Computed values

When NbTiCN in #156 is calculated with DFT-PBEsol, the volume per atom is 10.6 Å³ per atom. We ran AM05 on CrB-type NiB (biaxial ε∥ = -1.2%, (100) plane) and found that its volume per atom is 7.7 Å³ per atom. In experiments on unstrained NiB (Cmcm), the volume is 8.02 Å³/atom (diffraction). We ran EAM (force field) on Ag in #225 (biaxial ε∥ = -1%, (001) plane) and found that its volume per atom is 17.0 Å³ per atom. When unstrained Ag (Fm-3m) is measured, the volume is 17.05 Å³/atom (293 K, diffraction). When zinc-blende ZnSe in #216 is calculated with DFT (r2SCAN), the volume per atom is 22.5 Å³ per atom. In experiments on it, the volume is 22.76 Å³/atom (diffraction). We ran DFT (LDA) on CdAu3 in #221 and found that its volume per atom is 17.1 Å³ per atom. As measured, CdAu3 (P4/mmm) has a volume of 17.46 Å³/atom (diffraction). We ran DFT-PBEsol on NiCoSi2 in #123 and found that its volume per atom is 10.6 Å³ per atom. When hcp Li is calculated with DFT-PBE, the volume per atom is 20.3 Å³ per atom. Measurements on it find a volume of 21.34 Å³/atom (78 K, diffraction). When tetragonal ZrO2 is calculated with DFT-PBEsol, the volume per atom is 11.1 Å³ per atom. As measured, it has a volume of 11.16 Å³/atom (diffraction). We ran DFT-PBE on TiSi3C4 in P-4m2 (+2% biaxial strain in the (001) plane) and found that its volume per atom is 11.5 Å³ per atom. We ran DFT-PBEsol on hexagonal InN (at a pressure of 5 GPa) and found that its volume per atom is 14.9 Å³ per atom. Measurements on InN (P63mc) at ambient pressure find a volume of 15.39 Å³/atom (diffraction). We ran PET-OMat-S (machine-learned potential) on PtRuAgAl in #216 and found that its volume per atom is 15.1 Å³ per atom. We ran PET-OMAD-S (machine-learned potential) on B1 RbH and found that its volume per atom is 26.1 Å³ per atom. Experimentally, it has a volume of 27.50 Å³/atom (diffraction). When Nb2AlC MAX phase in #194 is calculated with AM05, the volume per atom is 14.4 Å³ per atom. When InAuPdAg in #156 is calculated with DFT-PBEsol, the volume per atom is 20.0 Å³ per atom. We ran GFN1-xTB (tight binding) on SiGe in #51 and found that its volume per atom is 23.1 Å³ per atom. We ran DFT-PBEsol on hexagonal Li3Sb and found that its volume per atom is 19.2 Å³ per atom. In the lab, Li3Sb (P63/mmc) shows a volume of 19.88 Å³/atom (diffraction). We ran DFT-PBE on Zr3Al in #221 and found that its volume per atom is 21.0 Å³ per atom. As measured, it has a volume of 21.18 Å³/atom (diffraction). We ran rev-vdW-DF2 on C in R-3m (-3% biaxial strain in the (0001) plane) and found that its volume per atom is 8.4 Å³ per atom. Experiment gives unstrained C (Fd-3m) a volume of 5.67 Å³/atom (diffraction). When 6H-SiC (biaxial ε∥ = +2.4%, (11-20) plane) is calculated with GFN1-xTB (tight binding), the volume per atom is 11.7 Å³ per atom. Experimentally, unstrained SiC (6-layer polytype, P63mc) has a volume of 10.36 Å³/atom (diffraction). We ran WC on CoCuAl2 in #225 and found that its volume per atom is 12.0 Å³ per atom. When Pb3SiO8 in #71 is calculated with DFT (r2SCAN), the volume per atom is 12.4 Å³ per atom. When B2NP in #156 (biaxial ε∥ = +0.75%, (0001) plane) is calculated with GFN1-xTB (tight binding), the volume per atom is 9.1 Å³ per atom. When Sr2NH in #166 is calculated with vdW-DF-cx, the volume per atom is 19.4 Å³ per atom. We ran DFT-PBEsol on rock-salt LaP in Fm-3m (at 4 GPa) and found that its volume per atom is 25.5 Å³ per atom. Experiment gives LaP (Fm-3m) at ambient pressure a volume of 27.18 Å³/atom (diffraction). We ran DFT-PBE on PdS in #194 and found that its volume per atom is 16.5 Å³ per atom. Experimentally, PdS (P42/m) has a volume of 17.08 Å³/atom (diffraction). When KAlGe in P4/nmm is calculated with DFT (r2SCAN), the volume per atom is 25.4 Å³ per atom. When ScGaN2 in #156 is calculated with DFT-PBE, the volume per atom is 13.3 Å³ per atom. When Zr2TiC3 in #164 is calculated with DFT-PBE, the volume per atom is 12.1 Å³ per atom. When θ-Al2Cu in #140 (at a pressure of 6 GPa) is calculated with EAM (force field), the volume per atom is 14.1 Å³ per atom. When Al2Cu (I4/mcm) at ambient pressure is measured, the volume is 14.96 Å³/atom (diffraction). When LiScS2 in R-3m is calculated with MACE-MPA-0 (machine-learned potential), the volume per atom is 17.9 Å³ per atom. We ran DFT-PBE on BN in F-43m (-4.5% biaxial strain in the (001) plane) and found that its volume per atom is 5.6 Å³ per atom. When unstrained BN (F-43m) is measured, the volume is 5.91 Å³/atom (diffraction). We ran DFT (r2SCAN) on zinc-blende GaAs in F-43m (at 8 GPa) and found that its volume per atom is 20.8 Å³ per atom. Experiment gives GaAs (F-43m) at ambient pressure a volume of 22.59 Å³/atom (diffraction).